CaScSb (space group I4/mmm), (001) surface, 16.0 Å film / SevenNet-0 (machine-learned potential) / surface energy σ: 0.23 J m-2
(100)-oriented CaIr2Ti2 surface (space group I4/mmm), 8.4 Å thick film / DFT (r2SCAN) / near-Fermi-level density of states (DOS, window half-width ≈ 0.2 eV): 0.957 states/eV per atom
CoSe (space group R-3m), sheet, 2-layer stack / rVV10 / cleavage energy: 0.46 J m-2
Al3Nb2Rh (space group P63/mmc) / DFT (r2SCAN) / theoretical density: 6.652 g/cm³ / mean nearest-neighbour (NN) spacing: 2.597 Å / lattice parameter along the a axis: 5.198 Å / c: 7.887 Å / Rh–neighbour distance averaged over the 6 closest atoms: 2.493 Å
beta-InSe / HSE06+D3(BJ) / theoretical widest gap in the density of states around E_F: 1.249 eV / theoretical E_LUMO − E_HOMO: 1.249 eV [measured: band gap 1.34 eV (as the energy of the lowest free exciton, at 17 K, by optical absorption, on a single crystal)]
(110)-oriented HgS3Zn2 surface (space group P21), 7.6 Å thick film / DFT (LDA) / theoretical band gap: 1.75 eV
PdPtSe4 (space group C2/m), sheet, 2-layer stack / r²SCAN+D3(BJ) / mean nearest-neighbour (NN) spacing: 2.504 Å / vertical height h between the lowest and highest atoms: 7.859 Å / average interlayer spacing: 5.215 Å
Hf5N4 (space group R-3m), Ta substituting for Hf (site 1 of 3), 1 in 20 / DFT-PBEsol (remark: doubtful: the average over energy may be far from the value at the Fermi level itself, and can even change the other way) / near-Fermi-level density of states (DOS, window half-width ≈ 0.4 eV): 0.431 states/eV per atom